DFT results

- tetragonal Y13Li3O10N6 (space group P4/mmm), compare: mixture: LDA LDA equilibrium volume 12.93 Å³/atom, formation energy in the local density approximation -2.832 eV atom⁻¹
- cubic AgPtMg2 (space group Fm-3m), compare: mixture: LDA LDA equilibrium volume 15.79 Å³/atom, formation energy in the local density approximation -0.585 eV atom⁻¹
- orthorhombic lithium aluminate (LiAlO2) (space group Pnma), compare: structure: LDA LDA equilibrium volume 7.49 Å³/atom, formation energy in the local density approximation -3.042 eV atom⁻¹ [lab value: LiAlO2 (P41212): volume = 10.43 Å³/atom (345 K, diffraction), formation enthalpy = -1190 kJ/mol, or -3.08 eV/atom (298 K, Kubaschewski's thermochemical tables)]
- Zr5TiN6 (space group P-3m1), compare: mixture: LDA LDA equilibrium volume 11.17 Å³/atom, formation energy in the local density approximation -2.117 eV atom⁻¹
- orthorhombic hafnium oxide (HfO2) (space group Pbcn), compare: structure: LDA LDA equilibrium volume 11.82 Å³/atom, formation energy in the local density approximation -3.811 eV atom⁻¹ [lab value: HfO2 (P21/c): volume = 11.53 Å³/atom (diffraction); HfO2 (phase not stated): formation enthalpy = -1113.5 kJ/mol (298 K)]